HfSn<sub>3</sub>O<sub>8</sub> in Immm
functional: HSE06
theoretical smallest direct gap: 3.154 eV

PbCdS2 in R-3m, on the lattice of PbCdSe2
functional: HSE06
theoretical smallest direct gap: 1.654 eV

ordered AgCl<sub>0.5</sub>Br<sub>0.5</sub> in Amm2
functional: HSE06@PBE
theoretical smallest direct gap: 2.743 eV

LiBiWO6 in Imma
functional: AM05
theoretical smallest direct gap: 1.646 eV

wurtzite AlN
functional: PBEsol+D3
theoretical smallest direct gap: 4.285 eV
experimental value: band gap 6.0 eV (direct)

OsPb in P213
functional: PW91
remark: doubtful: the gap is so narrow that the bands may be crossed or inverted
theoretical smallest direct gap: 0.120 eV

ordered WS<sub>0.25</sub>Se<sub>1.75</sub> in Cm
functional: PBE0@PBE
theoretical smallest direct gap: 2.304 eV

ordered Ge<sub>0.125</sub>Si<sub>0.875</sub> in C2/m
functional: GGA-PBEsol
theoretical smallest direct gap: 0.510 eV

CdZnSSe in P3m1, biaxial ε<sub>∥</sub> = +1%, (0001) plane
functional: HSE06@PBE
theoretical smallest direct gap: 1.460 eV
experimental value: Cd0.5Zn0.5S0.5Se0.5 (wurtzite, P63mc): band gap 2.43 eV (film, 300 K, optical transmission)

ordered CdSe<sub>0.5</sub>Te<sub>0.5</sub> in P-4m2
functional: HSE06@PBE
theoretical smallest direct gap: 1.215 eV

Sc<sub>2</sub>InGaO<sub>6</sub> in R3
functional: r2SCAN+D3(BJ)
theoretical smallest direct gap: 4.051 eV

Rb2PdI6 in Fm-3m, -1.5% uniaxial strain along [111]
functional: HSE06+D3(BJ)
theoretical smallest direct gap: 0.370 eV

CsCl-type TlBr
functional: GGA-PBE
theoretical smallest direct gap: 1.687 eV
experimental value: smallest direct gap 3.02 eV

YGaP2 in P-4m2, on the lattice of InGaP2
functional: revPBE
theoretical smallest direct gap: 0.501 eV

Al<sub>3</sub>GaSb<sub>2</sub>As<sub>2</sub> in Cmm2, (001) biaxial strain, ε<sub>∥</sub> = +3.6%, ε<sub>⊥</sub> = 0
functional: GGA-PBEsol
theoretical smallest direct gap: 0.244 eV

trigonal GeSb<sub>4</sub>Te<sub>7</sub>, biaxial ε<sub>∥</sub> = -2.4%, (0001) plane
functional: GGA-PBE
theoretical smallest direct gap: 0.251 eV